DFT results

r2SCAN run on ScHfZn2 (110) surface (P4/mmm), 6.9 Å thin film finished: DOS within ~0.2 eV of E_F = 1.051 states/eV per atom
r2SCAN run on MgCd3S3Se (Cm), neutral S vacancy (V_S) (next to 4 Cd), 48-atom supercell finished: mean radial shift ⟨Δr⟩ of the defect's first neighbours (negative if inward) = -0.299 Å, largest displacement of a host atom = 0.636 Å
r2SCAN run on RhPt2 (I4_1/amd) finished: volume = 15 Å^3/atom
HSE06 run on Mn3WO6 (R3) finished: calculated maximum gap around the Fermi energy = 3.208 eV, calculated energy separation between the highest filled and lowest empty states = 3.208 eV, largest local magnetic moment (spin contribution) = 4.391 μ_B [lab value: ordered moment 4.4 μB (Ni3TeO6-type, for Mn, 5 K, neutron powder diffraction)]
HSE06 run on In3Se2 (100) surface (Fdd2), 6.1 Å thin film (remark: doubtful) finished: work function Φ = 4.7 eV
PBEsol run on Ti2AlC MAX phase, Mo atom occupying an Al lattice site (Mo_Al), 1 out of 8 finished: cell length a = 3.020 Å, c-axis lattice parameter = 13.64 Å, ⟨d⟩ from the doped site to its 12 NNs = 2.923 Å, ΔV_atom/V_atom = -1.122 %
PBEsol run on G-phase Ti6Co7Al16, Mn atom occupying a Co lattice site (Mn_Co) (site 1 of 2), 1 out of 7 finished: ΔE_sub = 1.6 eV
r2SCAN+SOC run on Ba5Sr4Mg (101) surface (P4/mmm), 12.9 Å thin film (remark: doubtful) finished: DOS within ~0.2 eV of E_F = 1.594 states/eV per atom
r2SCAN run on RhBi2 (P-1), (110) surface, 9.7 Å film finished: DOS within ~0.2 eV of E_F = 0.343 states/eV per atom
WC run on Na4TlI5 (010) surface (Immm), 13.2 Å thin film finished: valence band maximum below the vacuum level = 5.4 eV
PET-OMat-S (machine-learned potential) run on CoNi3B2 (Fmm2) finished: volume = 9 Å^3/atom
HSE06 run on ordered Zr0.8Ti0.2In (P4/mmm) (remark: doubtful: it includes the strain energy of another functional's geometry) finished: enthalpy of formation = -0.4 eV/atom